Q: What does MACE-MPA-0 (machine-learned potential) give for AuGa3O6 (P-1)?
A: The mean atomic volume is 11.5 A^3/atom.

Q: What does GGA-PBEsol give for Ni2Pt5RuTi2 (P4/mmm)?
A: The incompressibility is 250 GPa.

Task: estimate the DFT-LDA result for KBaP (F-43m) (remark: doubtful).
Answer: static k value 10.4

Q: What does GGA-PBEsol give for Na2O3U (C2/m)?
A: The mean atomic volume is 14.0 A^3/atom.

Task: estimate the WC result for aluminum (R-3m).
Answer: electronic DOS in a window of about ±0.2 eV centered on the Fermi energy 0.404 states/eV per atom and average v_F 12.60 10⁵ m/s

Task: estimate the r2SCAN+D3(BJ) result for HfPt2S2Se4 (Cm).
Answer: E_f -0.84 eV/atom

Q: What does HSE give for Ga2SSe2 (Cc) (remark: doubtful: it includes the strain energy of another functional's geometry)?
A: The E_f is -0.72 eV/atom.

Q: What does MACE-MPA-0+D3(BJ) (machine-learned potential) give for Pb2Nd2ZnW2O12 (R-3)?
A: The lowest optical phonon frequency at Γ (imaginary shown as negative) is 52.68 cm^-1.

Task: estimate the HSE06+D3(BJ) result for C4H10Te (P1).
Answer: calculated band gap 3.55 eV

Q: What does GGA-PBEsol give for GdPd2Si2 (I4/mmm) (-4.5% uniaxial strain along [001])?
A: The unit-cell parameter a is 4.197 Å, the cell length c is 9.489 Å, the mass per unit volume is 8.471 g/cm^3, the average nearest-neighbor distance is 2.525 Å, the d_min(Pd–first shell) is 2.428 Å and the first-shell Pd bond distance (max.) is 2.428 Å.

Task: estimate the HSE12s result for AlCoCuMn (F-43m) (remark: without LO-TO splitting).
Answer: top zone-centre optical mode 275 cm^-1

Q: What does GGA-PBEsol give for Fe5Hf (F-43m) (biaxial ε_∥ = -1%, (001) plane)?
A: The mean atomic volume is 12.3 A^3/atom.

Q: What does DFT-LDA give for Bi8Ga3In5 (C2/m)?
A: The calculated band gap is 0.00 eV.

Task: estimate the GGA-PBEsol result for CrCl3 (Pm-3m) (on the lattice of MoCl3).
Answer: net magnetization 0.75 Bohr magnetons per atom
Measurements on unstrained CrCl3 (rhombohedral low-temperature phase, R-3) find a saturation moment per atom of 0.75 μB (in a saturating field, 2 K, magnetization).

Q: What does HSE give for LaYNi4Ga2 (P-6m2)?
A: The elastic stiffness c33 is 125.3 GPa, the elastic stiffness c44 is 24.06 GPa, the Poisson's ratio (Voigt–Reuss–Hill average) is 0.328, the isotropic aggregate V_P is 4.430 km s⁻¹, the transverse sound velocity v_t of the polycrystalline aggregate is 2.240 km s⁻¹ and the Θ_D (elastic) is 289.7 K.

Q: What does r²SCAN give for Ca3Cu2O5 (Immm) (biaxial ε_∥ = +1%, (010) plane)?
A: The mean atomic volume is 12.4 A^3/atom.